[PBEsol] MgSeO4 (magnesium selenate) (I-4, no. 82), arsenic incorporated on the oxygen sublattice (AsO), 1 in 16 (remark: doubtful): calculated widest gap in the density of states around E_F = 1.028 eV
[LDA] HfSn3S6Se2 (P3m1, no. 156): calculated widest gap in the density of states around E_F = 0.361 eV, calculated gap between the highest occupied and lowest unoccupied levels = 0.361 eV
[HSE06] HfTiSSe3, neutral vacant sulfur site (VS) in a sheet, 36-atom cell: calculated widest gap in the density of states around E_F = 0.966 eV, calculated gap between the highest occupied and lowest unoccupied levels = 0.150 eV
[HSE06] Sc2GaAlN4 (Pm), Zn substituting for Ga, 1 in 4: calculated widest gap in the density of states around E_F = 2.068 eV, calculated gap between the highest occupied and lowest unoccupied levels = 1.505 eV, total spin magnetic moment of the cell = 1 μB, largest on-site spin moment = 0.578 μB
[HSE06] Zn4P6N12O (I-43m, no. 217), antimony incorporated on the zinc sublattice (SbZn), 1 in 8: calculated widest gap in the density of states around E_F = 2.828 eV, calculated gap between the highest occupied and lowest unoccupied levels = 0.472 eV, total spin magnetic moment of the cell = 1 μB, largest on-site spin moment = 0.486 μB
[r2SCAN] Y6Mn2Al2PS13 (P1, no. 1) (remark: not the ground state): calculated widest gap in the density of states around E_F = 0.348 eV, calculated gap between the highest occupied and lowest unoccupied levels = 0.348 eV
[HSE06+D3(BJ)] BaSeS (Cmcm, no. 63): calculated widest gap in the density of states around E_F = 1.882 eV, calculated gap between the highest occupied and lowest unoccupied levels = 1.882 eV
[r2SCANh] Ga2Te5 (digallium pentatelluride) (I4/m, no. 87), indium incorporated on the gallium sublattice (InGa), 1 in 8: calculated widest gap in the density of states around E_F = 1.740 eV, calculated gap between the highest occupied and lowest unoccupied levels = 1.740 eV [experimental value: Ga2Te5 (I4/m): smallest direct gap = 1.36 eV (film, optical absorption corrected for scattering)]
[HSE06] ordered In0.5Ga0.5N (P-4m2, no. 115), carbon incorporated on the nitrogen sublattice (CN) (next to 4 In), 1 in 16: calculated widest gap in the density of states around E_F = 0.948 eV, calculated gap between the highest occupied and lowest unoccupied levels = 0.000 eV [experimental value: In0.5Ga0.5N (alloy, wurtzite, P63mc): band gap = 1.75 eV (film, 295 K, optical absorption)]
[HSE06] RbBr2Cl (P-1, no. 2), fluorine incorporated on the chlorine sublattice (FCl), 1 in 6: calculated widest gap in the density of states around E_F = 3.511 eV, calculated gap between the highest occupied and lowest unoccupied levels = 3.511 eV
[PBE0-1/3] WMo2S3Se3 (P3m1), Te substituting for Se (site 2 of 3), 1 in 12: calculated widest gap in the density of states around E_F = 1.966 eV, calculated gap between the highest occupied and lowest unoccupied levels = 1.966 eV
[PBEsol] rosiaite-type manganese antimonate, neutral antisite manganese on the antimony sublattice (MnSb), 27-atom cell: calculated widest gap in the density of states around E_F = 0.534 eV, calculated gap between the highest occupied and lowest unoccupied levels = 0.000 eV [experimental value: MnSb2O6 (P321): band gap = 1.78 eV (nanostructure, photoacoustic spectroscopy)]
[r2SCAN+rVV10] Cs2SiS3 (C2/m, no. 12), neutral antisite sulfur on the silicon sublattice (SSi), 36-atom cell: calculated widest gap in the density of states around E_F = 2.021 eV, calculated gap between the highest occupied and lowest unoccupied levels = 0.881 eV
[HSE06] Co2MoSi3 (R3m, no. 160), aluminum incorporated on the silicon sublattice (AlSi) (site 1 of 3), 1 in 12: calculated widest gap in the density of states around E_F = 0.418 eV, calculated gap between the highest occupied and lowest unoccupied levels = 0.000 eV
[PBEsol] CuGaBr4 (I-4, no. 82), neutral vacant bromine site (VBr), 30-atom cell (remark: doubtful): calculated widest gap in the density of states around E_F = 0.823 eV
[r2SCAN+D3(BJ)-ATM] CdHgZn6Te8 (Cm): calculated widest gap in the density of states around E_F = 1.151 eV, calculated gap between the highest occupied and lowest unoccupied levels = 1.151 eV
[optB88-vdW] cubic K2LiAlH6, sodium incorporated on the lithium sublattice (NaLi), 1 in 4: calculated widest gap in the density of states around E_F = 2.681 eV, calculated gap between the highest occupied and lowest unoccupied levels = 2.681 eV
[LDA] SrSnS3 (R-3), V substituting for Sn, 1 in 6 (remark: doubtful): calculated widest gap in the density of states around E_F = 0.356 eV
[PBE0] Ba2LaRuO6 (P-1, no. 2), silicon incorporated on the ruthenium sublattice (SiRu), 1 in 4 (remark: not the ground state): calculated widest gap in the density of states around E_F = 1.207 eV, total spin magnetic moment of the cell = 8 μB, largest on-site spin moment = 1.863 μB
[PBEsol] HfSi2O6 (C2/c, no. 15), neutral antisite silicon on the hafnium sublattice (SiHf), 36-atom cell: calculated widest gap in the density of states around E_F = 4.861 eV, calculated gap between the highest occupied and lowest unoccupied levels = 4.861 eV
[HSE06] alpha-magnesium sesquicarbide, oxygen incorporated on the carbon sublattice (OC) (5-fold site), 8.33% O: calculated widest gap in the density of states around E_F = 2.377 eV, calculated gap between the highest occupied and lowest unoccupied levels = 2.377 eV
[HSE06] chalcopyrite zinc silicon arsenide, indium incorporated on the silicon sublattice (InSi), 1 in 8: calculated widest gap in the density of states around E_F = 1.665 eV, calculated gap between the highest occupied and lowest unoccupied levels = 0.000 eV [experimental value: undoped ZnSiAs2 (I-42d): band gap = 1.7 eV]
[HSE06] InGa2Al2P5 (Cm, no. 8), neutral vacant phosphorus site (VP) (next to 1 Al, 1 Ga and 2 In), 30-atom cell: calculated widest gap in the density of states around E_F = 1.172 eV, calculated gap between the highest occupied and lowest unoccupied levels = 0.558 eV, total spin magnetic moment of the cell = 1 μB, largest on-site spin moment = 0.209 μB
[r2SCAN+rVV10] ilmenite-type ZnSiO3 (R-3), Co substituting for Si, 1 in 14 (remark: doubtful: the run may have ended in a false, metastable or unconverged electronic or spin state): calculated widest gap in the density of states around E_F = 1.891 eV, calculated gap between the highest occupied and lowest unoccupied levels = 0.491 eV
[HSE06] K2NaTlI4 (P2/m, no. 10), tellurium incorporated on the iodine sublattice (TeI) (next to 3 K, 2 Na and 1 Tl), 1 in 16: calculated widest gap in the density of states around E_F = 2.596 eV, calculated gap between the highest occupied and lowest unoccupied levels = 1.194 eV, total spin magnetic moment of the cell = 1 μB, largest on-site spin moment = 0.455 μB
[HSE06] MgZn3SeTe3 (R3m, no. 160), arsenic incorporated on the selenium sublattice (AsSe), 1 in 4: calculated widest gap in the density of states around E_F = 2.266 eV, calculated gap between the highest occupied and lowest unoccupied levels = 0.000 eV
[r2SCAN+D3(BJ)-ATM] rutile-type silica, zinc incorporated on the silicon sublattice (ZnSi), 1 in 8: calculated widest gap in the density of states around E_F = 6.308 eV, calculated gap between the highest occupied and lowest unoccupied levels = 0.000 eV [experimental value: undoped SiO2 (P42/mnm): optical gap = 8.75 eV (single crystal, 290 K, optical absorption threshold)]
[r2SCANh] Ti5Pt5Ge3Si2 (R3m, no. 160): calculated widest gap in the density of states around E_F = 1.653 eV, calculated gap between the highest occupied and lowest unoccupied levels = 1.653 eV
[HSE06] MgHgZn4Te6 (Cm, no. 8), aluminum incorporated on the zinc sublattice (AlZn) (site 1 of 4), 8.33% Al: calculated widest gap in the density of states around E_F = 1.502 eV, calculated gap between the highest occupied and lowest unoccupied levels = 0.000 eV
[HSE06] Ge7SSe2Te4 (Cm), neutral Ge vacancy (site 4 of 7), 42-atom cell: calculated widest gap in the density of states around E_F = 0.580 eV, calculated gap between the highest occupied and lowest unoccupied levels = 0.000 eV
[WC] Cd2ZnWO6 (P2_1/c, no. 14), indium incorporated on the zinc sublattice (InZn), 1 in 4: calculated widest gap in the density of states around E_F = 2.347 eV, calculated gap between the highest occupied and lowest unoccupied levels = 0.000 eV
[LDA+U] normal spinel magnesium aluminate: calculated widest gap in the density of states around E_F = 5.365 eV, calculated gap between the highest occupied and lowest unoccupied levels = 5.365 eV